Computed values

GaInSeTe [No. 187] was studied in PBE+D3(BJ), where its Voigt–Reuss–Hill shear modulus equals 15.44 GPa, its aggregate Young's modulus Y (VRH) equals 38.87 GPa, its C11 equals 67.60 GPa, its C12 equals 19.62 GPa and its C13 equals 10.86 GPa.
fluorite CdF2 [Fm-3m] (on the lattice of CaF2) was studied in SevenNet-0 (machine-learned potential), where its Voigt–Reuss–Hill shear modulus equals 17.75 GPa, its aggregate Young's modulus Y (VRH) equals 49.71 GPa, its C11 equals 142.3 GPa, its C12 equals 53.42 GPa, its C44 equals 8.53 GPa and its VRH Poisson's ratio equals 0.400. Measurements on unstrained CdF2 (Fm-3m) find a shear modulus of 33 GPa. Measurements on unstrained CdF2 (fluorite, Fm-3m) find a C11 of 184 GPa (single crystal, 295 K), a C12 of 68 GPa (single crystal, 300 K, ultrasonic), a C44 of 21.75 GPa (single crystal, 300 K, ultrasonic) and a Poisson's ratio of 0.36 (295 K, Hill average of single-crystal constants, ultrasonic pulse).
Ni2FeMn [No. 47] was studied in MEAM (force field) (remark: doubtful: it relaxed to a cell whose proportions differ from the given one's by over 8%), where its Voigt–Reuss–Hill shear modulus equals 69.30 GPa, its aggregate Young's modulus Y (VRH) equals 183.5 GPa, its VRH Poisson's ratio equals 0.324, its speed of sound (longitudinal, polycrystalline) equals 5.707 km s⁻¹, its v_t (polycrystal) equals 2.913 km s⁻¹ and its elastic-constant Debye temperature T_D equals 429.3 K.
InAlO3 [R-3c] was studied in PBEsol, where its Voigt–Reuss–Hill shear modulus equals 76.41 GPa, its aggregate Young's modulus Y (VRH) equals 203.0 GPa, its C11 equals 328.9 GPa, its C12 equals 228.9 GPa and its C13 equals 95.48 GPa.
Sm2NbVO8 [I-4] was studied in SevenNet-0 (machine-learned potential), where its Voigt–Reuss–Hill shear modulus equals 36.43 GPa, its aggregate Young's modulus Y (VRH) equals 99.54 GPa, its C11 equals 192.4 GPa, its C12 equals 118.1 GPa, its C13 equals 82.11 GPa and its C33 equals 175.3 GPa.
HgCdSe2 [No. 156] was studied in Stillinger-Weber (force field), where its Voigt–Reuss–Hill shear modulus equals 24.62 GPa, its aggregate Young's modulus Y (VRH) equals 63.89 GPa, its C11 equals 87.38 GPa, its C12 equals 36.98 GPa, its C13 equals 33.35 GPa and its C33 equals 91.07 GPa.
Within PET-MAD-S 1.6 (machine-learned potential), Al5PAs4 [No. 160] is found to have a Voigt–Reuss–Hill shear modulus of 41.04 GPa, an aggregate Young's modulus Y (VRH) of 103.0 GPa, a VRH Poisson's ratio of 0.255, an empirically estimated Vickers hardness of 6.197 GPa, a speed of sound (longitudinal, polycrystalline) of 6.016 km s⁻¹ and a v_t (polycrystal) of 3.450 km s⁻¹.
Within SevenNet-0+D3(BJ) (machine-learned potential), SrZnNF [P4/nmm] is found to have a Voigt–Reuss–Hill shear modulus of 29.50 GPa, an aggregate Young's modulus Y (VRH) of 77.57 GPa, a C11 of 126.1 GPa, a C12 of 37.86 GPa, a C13 of 40.53 GPa and a C33 of 139.2 GPa.
FePt [No. 221] was studied in EAM (force field) (remark: not the ground state), where its Voigt–Reuss–Hill shear modulus equals 66.64 GPa, its aggregate Young's modulus Y (VRH) equals 183.4 GPa, its C11 equals 291.3 GPa, its C12 equals 223.3 GPa, its C44 equals 104.3 GPa and its VRH Poisson's ratio equals 0.376. As measured, FePt (P4/mmm) has a shear modulus of 90.5 GPa (293 K, electromagnetic acoustic resonance), a Young's modulus of 237.2 GPa (293 K, electromagnetic acoustic resonance) and a Poisson's ratio of 0.31 (293 K, electromagnetic acoustic resonance).
zinc-blende copper monochloride [No. 216] was studied in PBE, where its Voigt–Reuss–Hill shear modulus equals 10.37 GPa, its aggregate Young's modulus Y (VRH) equals 29.05 GPa, its C11 equals 57.05 GPa, its C12 equals 45.22 GPa and its C44 equals 15.09 GPa. When it is measured, the shear modulus is 8.9 GPa, the Young's modulus is 24.8 GPa, the C11 is 45.4 GPa (single crystal, 300 K), the C12 is 36.2 GPa (sphalerite, 300 K) and the C44 is 13.6 GPa (cubic, single crystal, 298 K).
GaBiO3 [No. 194] was studied in PBEsol, where its Voigt–Reuss–Hill shear modulus equals 45.72 GPa, its aggregate Young's modulus Y (VRH) equals 124.9 GPa, its C11 equals 184.4 GPa, its C12 equals 124.1 GPa, its C13 equals 147.0 GPa and its C33 equals 216.2 GPa.
FeSi-type cobalt monosilicide was studied in GFN1-xTB (tight binding), where its Voigt–Reuss–Hill shear modulus equals 74.44 GPa, its aggregate Young's modulus Y (VRH) equals 198.1 GPa, its C11 equals 316.8 GPa, its C12 equals 134.0 GPa, its C44 equals 64.89 GPa and its VRH Poisson's ratio equals 0.331. In the lab, CoSi (P213) shows a C11 of 354.3 GPa (single crystal, 6.5 K, sound velocities), a C12 of 133.2 GPa (single crystal, 6.5 K, sound velocities) and a C44 of 118.5 GPa (single crystal, 6.5 K, sound velocities).
Zn3Mn [No. 221] was studied in LDA (remark: not the ground state; doubtful: differences from other cells or methods may come from unequal k-meshes, smearings or other settings), where its Voigt–Reuss–Hill shear modulus equals 63.61 GPa, its aggregate Young's modulus Y (VRH) equals 162.1 GPa, its C11 equals 172.5 GPa, its C12 equals 93.14 GPa and its C44 equals 87.25 GPa.
chalcopyrite CdSnAs2 [I-42d] was studied in PET-OMat-S (machine-learned potential), where its Voigt–Reuss–Hill shear modulus equals 19.11 GPa, its aggregate Young's modulus Y (VRH) equals 49.82 GPa, its C11 equals 57.19 GPa, its C12 equals 33.75 GPa, its C13 equals 35.17 GPa and its C33 equals 58.39 GPa. Experiment gives it a Young's modulus of 75.3 GPa.
beta-CuBr [P63mc] was studied in GFN1-xTB (tight binding), where its Voigt–Reuss–Hill shear modulus equals 11.63 GPa, its aggregate Young's modulus Y (VRH) equals 32.36 GPa, its C11 equals 65.70 GPa, its C12 equals 42.80 GPa and its C13 equals 39.19 GPa.
Within MACE-MPA-0 (machine-learned potential), WNbSi4 [No. 65] is found to have a Voigt–Reuss–Hill shear modulus of 164.0 GPa, an aggregate Young's modulus Y (VRH) of 403.2 GPa, a VRH Poisson's ratio of 0.229, a speed of sound (longitudinal, polycrystalline) of 7.761 km s⁻¹, a v_t (polycrystal) of 4.600 km s⁻¹ and an elastic-constant Debye temperature T_D of 630.9 K.
Within rVV10, InBNP [P-6m2] is found to have a Voigt–Reuss–Hill shear modulus of 24.45 GPa, an aggregate Young's modulus Y (VRH) of 65.01 GPa, a C11 of 294.3 GPa, a C12 of 161.3 GPa and a C13 of 5.21 GPa.
Within PET-OMat-S (machine-learned potential), Al2NiTi [No. 225] is found to have a Voigt–Reuss–Hill shear modulus of 29.37 GPa, an aggregate Young's modulus Y (VRH) of 81.20 GPa, a C11 of 139.8 GPa, a C12 of 102.8 GPa, a C44 of 40.05 GPa and a VRH Poisson's ratio of 0.382.
CdLi2SiS4 [No. 82] was studied in PBE, where its Voigt–Reuss–Hill shear modulus equals 18.38 GPa, its aggregate Young's modulus Y (VRH) equals 47.83 GPa, its C11 equals 56.85 GPa, its C12 equals 26.73 GPa and its C13 equals 34.51 GPa.
LiZnSbS4 [I-4] (at 0.5 GPa) was studied in MACE-MPA-0+D3(BJ) (machine-learned potential), where its Voigt–Reuss–Hill shear modulus equals 16.94 GPa, its aggregate Young's modulus Y (VRH) equals 44.07 GPa, its C11 equals 52.68 GPa, its C12 equals 19.80 GPa, its C13 equals 35.00 GPa and its C33 equals 52.38 GPa.
Within rigid-ion Morse (force field), Ca2TiSnO6 [Pmm2] (remark: doubtful) is found to have a Voigt–Reuss–Hill shear modulus of 99.30 GPa, an aggregate Young's modulus Y (VRH) of 248.5 GPa, a VRH Poisson's ratio of 0.251, a speed of sound (longitudinal, polycrystalline) of 8.003 km s⁻¹, a v_t (polycrystal) of 4.612 km s⁻¹ and an elastic-constant Debye temperature T_D of 662.5 K.
In3P2Sb [No. 156] was studied in r2SCAN, where its Voigt–Reuss–Hill shear modulus equals 28.43 GPa, its aggregate Young's modulus Y (VRH) equals 73.00 GPa, its C11 equals 98.85 GPa, its C12 equals 36.70 GPa, its C13 equals 31.10 GPa and its C33 equals 111.3 GPa.
Within SevenNet-0 (machine-learned potential), NbTiO4 [No. 44] is found to have a Voigt–Reuss–Hill shear modulus of 14.81 GPa, an aggregate Young's modulus Y (VRH) of 42.17 GPa, a VRH Poisson's ratio of 0.423, a speed of sound (longitudinal, polycrystalline) of 6.061 km s⁻¹, a v_t (polycrystal) of 2.207 km s⁻¹ and an elastic-constant Debye temperature T_D of 281.5 K.
CTi2O6 [No. 5] was studied in MACE-MPA-0+D3(BJ) (machine-learned potential), where its Voigt–Reuss–Hill shear modulus equals 15.10 GPa, its aggregate Young's modulus Y (VRH) equals 39.59 GPa, its VRH Poisson's ratio equals 0.311, its speed of sound (longitudinal, polycrystalline) equals 4.424 km s⁻¹, its v_t (polycrystal) equals 2.316 km s⁻¹ and its elastic-constant Debye temperature T_D equals 325.1 K.
Within PET-OMAD-S+D3(BJ) (machine-learned potential), TiHf3S8 [No. 10] is found to have a Voigt–Reuss–Hill shear modulus of 34.36 GPa, an aggregate Young's modulus Y (VRH) of 83.37 GPa and a VRH Poisson's ratio of 0.213.
Zn3Cd3TeS2Se3 [No. 157] was studied in PET-OMat-S (machine-learned potential), where its Voigt–Reuss–Hill shear modulus equals 19.73 GPa, its aggregate Young's modulus Y (VRH) equals 52.24 GPa, its C11 equals 74.80 GPa, its C12 equals 38.36 GPa, its C13 equals 30.98 GPa and its C33 equals 96.35 GPa.
Within MACE-MPA-0 (machine-learned potential), SnMgPb4Te6 [No. 164] is found to have a Voigt–Reuss–Hill shear modulus of 20.50 GPa, an aggregate Young's modulus Y (VRH) of 52.36 GPa, a C11 of 62.50 GPa, a C12 of 23.25 GPa, a C13 of 29.85 GPa and a C33 of 61.59 GPa.
hexagonal indium mononitride was studied in LDA (remark: doubtful), where its Voigt–Reuss–Hill shear modulus equals 55.85 GPa, its aggregate Young's modulus Y (VRH) equals 148.4 GPa, its C11 equals 225.9 GPa, its C12 equals 114.7 GPa, its C13 equals 94.83 GPa and its C33 equals 239.2 GPa. When it is measured, the C12 is 104 GPa (298 K). When InN (P63mc) is measured, the C11 is 225 GPa (film, grazing-incidence inelastic x-ray scattering), the C13 is 108 GPa (film, grazing-incidence inelastic x-ray scattering) and the C33 is 265 GPa (film, grazing-incidence inelastic x-ray scattering).
W2MoS9 [Cmmm] was studied in PET-OMAD-S (machine-learned potential), where its Voigt–Reuss–Hill shear modulus equals 34.82 GPa and its aggregate Young's modulus Y (VRH) equals 90.21 GPa.
In3NiCo2 [No. 164] was studied in PET-OMat-S (machine-learned potential), where its Voigt–Reuss–Hill shear modulus equals 40.26 GPa, its aggregate Young's modulus Y (VRH) equals 108.3 GPa, its C11 equals 188.7 GPa, its C12 equals 87.50 GPa, its C13 equals 71.96 GPa and its C33 equals 205.9 GPa.
Within GFN1-xTB (tight binding), In3PAs2 [No. 156] is found to have a Voigt–Reuss–Hill shear modulus of 16.56 GPa, an aggregate Young's modulus Y (VRH) of 45.34 GPa, a C11 of 83.15 GPa, a C12 of 46.42 GPa, a C13 of 41.91 GPa and a C33 of 90.68 GPa.
Within SevenNet-l3i5 (machine-learned potential), TeGeO4 [Cmmm] is found to have a Voigt–Reuss–Hill shear modulus of 73.62 GPa and an aggregate Young's modulus Y (VRH) of 194.2 GPa.